## gamma-gallium selenide, Ag at the Ga position (Ag$_\text{Ga}$) (site 1 of 2), substitution level 1/14
r²SCAN+D3(BJ) results
computed largest eigenvalue gap in the neighborhood of the Fermi level: 0.795 eV
computed energy separation between the highest filled and lowest empty states: 0.124 eV
experimental value: undoped GaSe (R3m): band gap 2.1 eV (Photoluminescence)

## Ga3AlP3Sb (Amm2), Zn substituting for Al, 1 in 4
HSE06 results
computed largest eigenvalue gap in the neighborhood of the Fermi level: 0.258 eV
computed energy separation between the highest filled and lowest empty states: 0.000 eV

## Ga$_{6}$PAs$_{3}$Sb$_{2}$ (No. 5), Si at the Ga position (Si$_\text{Ga}$) (next to 2 As, 1 P and 1 Sb), substitution level 1/24
HSE06 results
computed largest eigenvalue gap in the neighborhood of the Fermi level: 0.823 eV
computed energy separation between the highest filled and lowest empty states: 0.000 eV

## scheelite-type CaMoO4 (I41/a)
PBEsol results
computed largest eigenvalue gap in the neighborhood of the Fermi level: 3.377 eV
computed energy separation between the highest filled and lowest empty states: 3.377 eV
experimental value: band gap 4.5 eV (tetragonal scheelite, single crystal, optical absorption)

## cadmium iodide (CdI$_{2}$), isolated sheet
GAM results
computed largest eigenvalue gap in the neighborhood of the Fermi level: 2.594 eV
computed energy separation between the highest filled and lowest empty states: 2.594 eV

## ordered In$_{0.75}$Al$_{0.25}$P$_{0.5}$As$_{0.5}$ (No. 38), Hg at the In position (Hg$_\text{In}$) (site 1 of 2), 16.7% Hg-doped
LDA results
computed largest eigenvalue gap in the neighborhood of the Fermi level: 0.224 eV
computed energy separation between the highest filled and lowest empty states: 0.000 eV

## scandium iodide (ScI$_{3}$), isolated sheet
LDA results
computed largest eigenvalue gap in the neighborhood of the Fermi level: 2.157 eV
computed energy separation between the highest filled and lowest empty states: 2.157 eV

## Ba3Y2MoO9 (P-3m1), neutral Ba vacancy (site 1 of 2), 30-atom cell
DD-r²SCANH results
computed largest eigenvalue gap in the neighborhood of the Fermi level: 1.719 eV
computed energy separation between the highest filled and lowest empty states: 0.000 eV
net spin magnetisation per cell: 2 μB
largest atomic spin magnetic moment: 0.397 μB

## 1T-TiS2 (P-3m1), Pt substituting for Ti, 1 in 9
LC-ωPBE+SOC results
computed largest eigenvalue gap in the neighborhood of the Fermi level: 4.996 eV
computed energy separation between the highest filled and lowest empty states: 4.996 eV
experimental value: TiS2 (P-3m1): band gap 0.3 eV (give or take 0.1, an indirect gap, at an unstated temperature, by angle-resolved photoemission, on a nearly stoichiometric sample)

## magnesium heptaboride (MgB$_{7}$) (No. 74), Sc at the Mg position (Sc$_\text{Mg}$) (12-fold site), substitution level 1/4
HSE06 results
computed largest eigenvalue gap in the neighborhood of the Fermi level: 1.527 eV
computed energy separation between the highest filled and lowest empty states: 0.000 eV
experimental value: undoped MgB7 (Imma): band gap 1.9 eV (single crystal, UV-vis spectroscopy)

## Na$_{2}$Te$_{3}$Mo$_{3}$O$_{16}$ (No. 5), neutral Li at an interstitial site (Li$_\text{i}$), 24 atoms/cell
HSE06 results
computed largest eigenvalue gap in the neighborhood of the Fermi level: 2.147 eV
computed energy separation between the highest filled and lowest empty states: 1.571 eV
net spin magnetisation per cell: 1 μB
experimental value: undoped Na2Te3Mo3O16 (C2): band gap 2.95 eV

## KTlTe2 (I4/mcm), Sn substituting for Tl, 1 in 8
HSE06 results
computed largest eigenvalue gap in the neighborhood of the Fermi level: 0.570 eV
computed energy separation between the highest filled and lowest empty states: 0.000 eV